Formula; Space group; System; Functional; Remark; Result; lab value
stannite Cu2HgSiTe4; -; Pt dopant on a Si site (PtSi), 1 in 5; optB86b-vdW; doubtful: it includes the strain energy of another functional's geometry; substitution energy 0.48 eV; -
(100) tetragonal BaCu2P2 surface; P4/nmm, tetragonal; 4.2 Å film; vdW-DF-cx; -; work function 2.95 eV; -
tetragonal GeRh4TiZn2; P4/mmm, tetragonal; Si dopant on a Ge site (SiGe), 1 in 4; r2SCAN+SOC; doubtful: it includes the strain energy of another functional's geometry; substitution energy -0.70 eV; -
NaLi3Mn2Br4Cl4; Pm; -; DFT (r2SCAN); -; "density 3.189 g/cm³; mean distance to the nearest neighbour 2.609 Å; lattice constant a 7.730 Å; lattice constant b 3.810 Å; lattice constant c 10.88 Å; β of the conventional cell 92.39 °"; -
tetragonal KMnCl3 (potassium manganese chloride); P4/mbm, tetragonal; (100)-oriented surface, 10.3 Å film; hybrid DFT (HSE06); not the ground state; largest spin moment on one atom 4.604 μB; -
orthorhombic ordered Hf0.5Ti0.5W7; Cmmm, orthorhombic; -; DFT (r2SCAN); -; "lattice constant a 6.347 Å; lattice constant b 9.023 Å; lattice constant c 8.999 Å"; -
tetragonal MgMoPt6; P4/mmm, tetragonal; neutral Pt vacancy (VPt) (next to 4 Mo and 8 Pt), 32-atom cell, from the pure elements; DFT (PBEsol); -; defect formation energy 1.83 eV; -
(10-10) hexagonal GaLaPd surface; P-62m, hexagonal; 6.2 Å film; DFT (PBEsol); -; work function 2.55 eV; -
orthorhombic CuNi5V2; Cmmm, orthorhombic; -; DFT (PBEsol); doubtful: it relaxed to a cell whose proportions differ from the given one's by over 8%; "density of states within about 0.4 eV of the Fermi level 0.807 states/eV per atom; energy of mixing from VNi3 and VCu3 in the I4/mmm structure -5.321 meV/atom"; -
(010) monoclinic AlN6Sc2Y3 surface; C2/m, monoclinic; 4.9 Å film; hybrid DFT (HSE06); -; theoretical band gap 0.50 eV; -
monoclinic AsAuTe; P2_1/c, monoclinic; -; DFT (PBEsol); -; "density of states within about 0.4 eV of the Fermi level 0.291 states/eV per atom; shear modulus (Hill average) 19.04 GPa; Young's modulus (Hill average) 50.90 GPa; Poisson's ratio (Hill average) 0.337; longitudinal speed of sound in a polycrystal 2.995 km/s; transverse speed of sound in a polycrystal 1.486 km/s"; -
orthorhombic AuMg2; Pnma, orthorhombic; neutral Mg vacancy (VMg) (site 1 of 2), 24-atom cell; DFT (r2SCAN); -; density of states within about 0.4 eV of the Fermi level 0.323 states/eV per atom; -
1T-platinum ditelluride; -; Sb dopant on a Pt site (SbPt), 1 in 9; DFT (PBEsol); doubtful: it relaxed to a cell whose proportions differ from the given one's by over 8%; substitution energy 1.44 eV; -
rhombohedral Ba3MgSe8Y3; R-3m, rhombohedral; Br dopant on a Se site (BrSe) (6-fold site), 1 in 16; DFT (r2SCAN); -; "lattice constant a 8.378 Å; lattice constant c 22.42 Å; mean distance from the doped site to its 6 nearest neighbours 3.137 Å; change in volume per atom -0.001 %"; -
rhombohedral Cl6FeK3Na; R-3c, rhombohedral; Sr dopant on a K site (SrK), 1 in 12; sX-LDA; doubtful: the cells may differ in a second way, such as a distortion that only some of them made, so their differences needn't come from the stated change; theoretical widest gap near the Fermi level 3.704 eV; -
Si (silicon); -; -; MACE-MPA-0 (machine-learned potential); -; volume 20.4 Å³ per atom; volume 20.02 Å³/atom (300 K, diffraction)
tetragonal AsClNbO5Rb; P4/nmm, tetragonal; Zr dopant on a Nb site (ZrNb), 1 in 4; hybrid DFT (HSE06); -; "lattice constant a 6.718 Å; lattice constant c 7.770 Å; mean distance from the doped site to its nearest neighbour 1.841 Å; change in volume per atom -0.572 %"; -
(010) monoclinic BiRuSb surface; P2_1/c, monoclinic; 6.8 Å film; HSE12s; -; electron affinity 4.52 eV; -
tetragonal AgCu2LiSe4Zr; P-42m, tetragonal; -; DFT (r2SCAN); -; hole mass (harmonic mean over directions) 0.696 m_e; -
BaY4In5; P4/mmm; (110) surface, 5.3 Å film; DFT (r2SCAN); -; "mean distance to the nearest neighbour 3.243 Å; distance between the film's outermost nuclei 3.518 Å; shortest distance between two atoms 3.139 Å"; -
Li2ReBr6; P-31m; sheet, 1 layer; DFT (PBEsol); not the ground state; electron affinity 5.43 eV; -
Bi2I2STe; -; isolated sheet; MS-B86bl; -; "theoretical widest gap near the Fermi level 1.569 eV; theoretical gap between filled and empty levels 1.569 eV"; -
Ni4Pd; -; (110) thin film, about 8 Å thick ({210} on the underlying cubic axes); hybrid DFT (HSE06); -; theoretical band gap 0.00 eV; -
Sr2SnO4; Cmce; Cd substituting for Sn, 1 in 4; PBE0; -; "theoretical widest gap near the Fermi level 2.883 eV; theoretical gap between filled and empty levels 1.216 eV; net spin moment of the cell 2 μB; largest spin moment on one atom 0.333 μB"; undoped Sr2SnO4 (Cmce): optical gap 4.6 eV (roughly, at an unstated temperature, by optical absorption)